In4P2AsSb [Cm, No. 8], (010) facet, thickness t = 4.3 Å | PBE | computed E_g^dir: 1.843 eV
GeSiN2O [Cm, No. 8], (010) facet, thickness t = 4.5 Å | PBEsol | ionisation energy: 6.32 eV
MgCd2Cl6 [P-31m, No. 162], freestanding sheet, 3-layer stack | r²SCAN+D3(BJ) | computed E_g^dir: 4.637 eV
In5GaPSb4As [Cm, No. 8] | SevenNet-l3i5 (machine-learned potential) | Hill-averaged shear modulus G_H: 16.84 GPa | polycrystalline Young's modulus (Hill): 44.55 GPa | ω_max(Γ) of the simulation cell: 306.2 cm-1 | excess enthalpy over a mechanical mixture of Cm In5GaPSb5 and Cm In5GaPAs5: 0.004 meV/atom
CuPt-ordered InAlP2 [R3m], Sn substituting for In, 1 in 7 | AM05 | computed largest spacing between adjacent energy levels near the Fermi level: 1.185 eV | computed energy gap between occupied and unoccupied states: 0.000 eV [experimental value: Al0.5In0.5P (alloy, F-43m): smallest direct gap = 2.69 eV (film, 5 K)]
Al3BN4, sheet | rSCAN (remark: doubtful: the cell and its end members may not have kept one structure) | mixing energy relative to isostructural BN and AlN sheets: 204.4 meV/atom
Cd2SeTe [P3m1, No. 156], (11-20) facet, thickness t = 4.4 Å | PBEsol | EA: 3.50 eV
Pt2Ni2GeSi3 [P4mm, No. 99], substitutional Co impurity at the Si site (Co(Si)) (next to 4 Ge, 5 Ni and 1 Pt), doped at 1 in 12, biaxially strained by -2% in the (001) plane | PBE | N(E) within ~0.4 eV of E_F: 0.308 states/eV per atom | spin polarisation near the Fermi level: -23.51 % | total magnetic moment per cell: 1.791 Bohr magnetons | largest local magnetic moment (spin contribution): 1.462 Bohr magnetons
Al2PSb [P3m1, No. 156] | MACE-MPA-0 (machine-learned potential) | V/N: 24.9 A^3/atom
PtZn2 [Fm-3m], Ni substituting for Pt, 1 in 8 | PBE (remark: doubtful) | energy of substitution: 1.16 eV
BiSbSeTe2 [R3m, No. 160], freestanding sheet, layer number N = 1 | LDA | computed E_g^dir: 0.995 eV
In4Al3GaS4Se4 [Pm, No. 6] | HSE06+D3(BJ) | computed electronic band gap: 1.86 eV